{"formula": "hexagonal LaBr3(10-10)/hexagonal AcBr3(10-10)", "xc": "r2SCAN+rVV10", "work of separation per unit area [J/m²]": 0.513, "shortest film–substrate distance [Å]": 3.11, "interfacial dipole energy [eV]": 0.172}
{"formula": "monoclinic hafnium dioxide", "expt.": "volume = 11.53 Å³/atom (diffraction)", "xc": "r²SCAN", "cell volume per atom [Å^3/atom]": 12}
{"formula": "trigonal ZrTe2(0001)/hexagonal BN(0001)", "xc": "r2SCAN+rVV10", "remark": "this method failed a lab check: work of separation", "work of separation per unit area [J/m²]": 0.314}
{"formula": "C4TaW3", "sg": "P-6m2", "xc": "r²SCAN", "crystal density [g/cm^3]": 15.19, "decomposition energy ΔE_d (compound minus competing phases) [meV per atom]": 118, "energy of cohesion [eV atom⁻¹]": 7.98, "DOS(E_F) [per eV per atom]": 0.33}
{"formula": "trigonal La2O3(0001)/cubic LiF(100)", "xc": "r2SCAN+rVV10", "work of separation per unit area [J/m²]": 0.446, "shortest film–substrate distance [Å]": 2.06, "interfacial dipole energy [eV]": 0.185}
{"formula": "monoclinic HfO2(11-1) deposited on monoclinic ZrSe3(101)", "xc": "r2SCAN+rVV10 with HSE06 band edges", "valence band lineup (HfO2 measured from ZrSe3) [eV]": -2.73, "conduction band lineup (HfO2 measured from ZrSe3) [eV]": 1.99}
{"formula": "P-3m1 PtSe2(0001) on P63mc GaN(0001)A", "xc": "r2SCAN+rVV10", "shortest film–substrate distance [Å]": 1.77, "interfacial dipole energy [eV]": 0.458}
{"formula": "P4/nmm TmOI(001) on I4/mmm Bi2O2Se(101)", "xc": "r2SCAN+rVV10 with HSE06 band edges", "remark": "4f levels left out", "valence band lineup (TmOI measured from Bi2O2Se) [eV]": -1.61, "conduction band lineup (TmOI measured from Bi2O2Se) [eV]": 1.46}
{"formula": "trigonal AlPO4(10-10)/rhombohedral Cr2O3(01-12), lattice match 2", "xc": "r2SCAN+rVV10", "work of separation per unit area [J/m²]": 1.16, "shortest film–substrate distance [Å]": 1.77, "interfacial dipole energy [eV]": 2.55}
{"formula": "Fm-3m Cu(111) on Fm-3m ThO2(111)", "xc": "r2SCAN+rVV10", "remark": "this method failed a lab check: work of separation", "work of separation per unit area [J/m²]": 1.02}
{"formula": "Sc(0001) on YF3(111) (β-YF3 structure)", "xc": "r2SCAN+rVV10", "remark": "this method failed a lab check: a work of adhesion's change between two substrates", "interface separation energy [J/m²]": 1.43, "W_adh (upper limit 2 × metal surface energy) [J/m²]": 1.43, "wetting angle [deg]": 92.8}
{"formula": "Zr(0001)/bixbyite-structured Sc2O3(110)", "xc": "r2SCAN+rVV10", "remark": "this method failed a lab check: a work of adhesion's change between two substrates", "interface separation energy [J/m²]": 1.84, "W_adh (upper limit 2 × metal surface energy) [J/m²]": 1.84, "wetting angle [deg]": 93.3}
{"formula": "Pt(001)/fluorite-structured ThO2(110)", "xc": "r2SCAN+rVV10", "interfacial distance [Å]": 2.26}
{"formula": "cubic Ir(111)/cubic LiH(100)", "xc": "r2SCAN+rVV10", "remark": "this method failed a lab check: work of separation", "work of separation per unit area [J/m²]": 1.92}
{"formula": "Ir(001)/A-type sesquioxide-structured La2O3(0001)", "xc": "r2SCAN+rVV10", "interfacial distance [Å]": 1.95}
{"formula": "tetragonal RuO2(100)/cubic NbO(100)", "xc": "r2SCAN+rVV10", "work of separation per unit area [J/m²]": 4.67, "shortest film–substrate distance [Å]": 1.94, "ΔΦ (RuO2 relative to NbO) [eV]": 2.46}